Simulation summary

BaAu5 [P6/mmm], La substituting for Ba, 1 in 6 by DFT-r2SCAN (remark: doubtful) → density of electronic states g(E) within roughly 0.4 eV on either side of the Fermi level 0.372 states/eV per atom
rock-salt YAs, neutral H in an interstitial position, Y-rich environment, 32 atoms per supercell by WC (remark: doubtful: it includes the strain energy of another functional's geometry) → formation enthalpy 0.66 eV
indium gallium phosphide In2GaP3 [No. 44], (010) surface, 6.1 Å thick film by PET-OMat-S (machine-learned potential) → surface energy per unit area 0.67 J/m2
3C-SiC [No. 216] by CHGNet 0.3.0 (machine-learned potential) → volume 10.5 Å^3/atom; vs measured: volume 10.35 Å³/atom (diffraction)
NiZnSn2 intermetallic [No. 164], (10-10) surface, 3.6 Å thick film by DFT-PBEsol → vacuum work function 4.31 eV
Ba3B6Sn2O16 [No. 2] by DFT-HSE06 → calculated energy band gap 4.69 eV
rhombohedral graphite (C) [R-3m], sheet, 2 layers by PET-OMAD-S (machine-learned potential) (remark: doubtful: it includes the strain energy of another functional's geometry) → energy of cleavage -0.04 J/m2
Pb2TeS [No. 123] by DFT-PBEsol (remark: doubtful: the cell and its end members may not have kept one structure) → E_mix (ref. PbS and PbTe, both Fm-3m) 90.66 meV/atom
β-H2CdO2, neutral Li in an interstitial position, 30-atom simulation cell, with respect to the elemental phases by PBE+D3(BJ) → formation enthalpy -0.66 eV
indium aluminum gallium oxide InAl2GaO6 [No. 146] by SevenNet-l3i5 (machine-learned potential) → elastic Debye temperature θD 648.7 K
CoAgCu2 intermetallic [No. 123], (110) surface, 5.7 Å thick film by EAM (force field) → surface energy per unit area 1.39 J/m2
RuCuAl4 intermetallic [No. 97], (100) surface, 6.0 Å thick film by vdW-DF-cx → vacuum work function 4.39 eV
aluminum gallium phosphide Al3GaP4 [No. 8] by DFT-PBEsol → unit cell dimension a 14.32 angstrom, cell length b 3.857 angstrom, unit-cell edge length c 6.673 angstrom, mass per unit volume 2.796 g/cm^3, nearest-neighbor distance averaged over all atoms 2.362 angstrom, interaxial angle β in the conventional cell 117.8 °
LaTaO4 [P2/c] by MACE-MPA-0 (machine-learned potential) → volume 14.1 Å^3/atom; vs measured: LaTaO4 (Cmc21): volume 13.63 Å³/atom (diffraction)
Bi2Sb2S3Te3 [Cm], neutral Bi vacancy (next to 4 S and 1 Te), 30-atom cell by revPBE+D3 (remark: doubtful) → total spin magnetic moment of the cell 0.001 μB, maximum local spin moment 0.000 μB
Zn4Be2Te2SSe3 [No. 8] by HSE06@PBE → calculated energy band gap 1.91 eV
zinc tin oxide Zn2SnO4 [No. 55], (010) surface, 9.7 Å thick film by DFT-PBE → surface energy per unit area 0.41 J/m2
9R Li by DFT-PBEsol → unit cell dimension a 3.054 angstrom, unit-cell edge length c 22.73 angstrom; vs measured: a = 3.101, c = 22.765 Å (20 K, diffraction)
C15 Fe2Hf [No. 227], neutral antisite Hf on the Fe sublattice, Fe-rich environment, 24 atoms per supercell by DFT-PBEsol (remark: doubtful: it includes the strain energy of another functional's geometry) → formation enthalpy 1.69 eV
titanium molybdenum silicide TiMoSi2 [No. 31], (100) surface, 5.9 Å thick film by PET-OMat-S (machine-learned potential) → surface energy per unit area 1.83 J/m2
half-Heusler TiPtGe [F-43m] by DFT-PBE → calculated energy band gap 0.87 eV
MnCoB4 [Pmm2], (110) surface, 7.1 Å film by DFT (LDA) (remark: doubtful: it includes the strain energy of another functional's geometry) → surface energy per unit area 2.77 J/m2
Ti4PdPtNi2Si4 [Pm] by DFT-PBE → volume 14.1 Å^3/atom
Ta3WMo2 [Amm2], neutral Ta-on-Mo antisite (8-fold site), 24-atom cell, from the pure elements by PET-OMAD-S (machine-learned potential) → formation enthalpy 0.03 eV
lanthanum bismuth iron oxide LaBi2FeO6 [No. 146], Pb substituting for Bi (6-fold site), 1/8 substitution by DFT (LDA) → total spin magnetic moment of the cell 19 μB, maximum local spin moment 4.081 μB
Fe2PBr [No. 99], nanosheet, 2 layers thick by rev-vdW-DF2 → net magnetization 1.14 μB per atom
indium gallium phosphide In2Ga5P7 [No. 44] by HSE03 → calculated largest eigenvalue gap in the neighborhood of the Fermi level 1.837 eV, calculated HOMO-LUMO energy gap ΔEHL 1.837 eV
Cd2HgZn2Te5 [Cm] by Stillinger-Weber (force field) → G_VRH 19.41 GPa, Young's modulus E in the Hill approximation 51.26 GPa, highest phonon frequency at q = 0 for the cell used in the calculation 267.3 1/cm, E_mix (ref. Cd3Zn2Te5 and Hg3Zn2Te5, both Imm2) 0.022 meV/atom, Voigt-Reuss-Hill Poisson ratio ν_VRH 0.320, longitudinal sound velocity vl (polycrystalline) 3.418 km/s
WMoSe3Te, sheet by DFT-HSE06 (remark: doubtful) → ionisation energy 5.67 eV
Ni2HfTiO6 [R3], Fe substituting for Ni (site 1 of 2), 1 in 8 by DFT-PBEsol (remark: doubtful) → substitutional energy -0.02 eV
TiGeSi [No. 43], (100) surface, 3.7 Å thick film by DFT-r2SCAN → nearest-neighbor distance averaged over all atoms 2.480 angstrom, slab thickness between the outermost nuclei 2.814 angstrom, smallest interatomic separation 2.451 angstrom
titanium silicide TiSi [No. 65], (010) surface, 10.2 Å thick film by DFT-PBE → density of electronic states g(E) within roughly 0.2 eV on either side of the Fermi level 0.709 states/eV per atom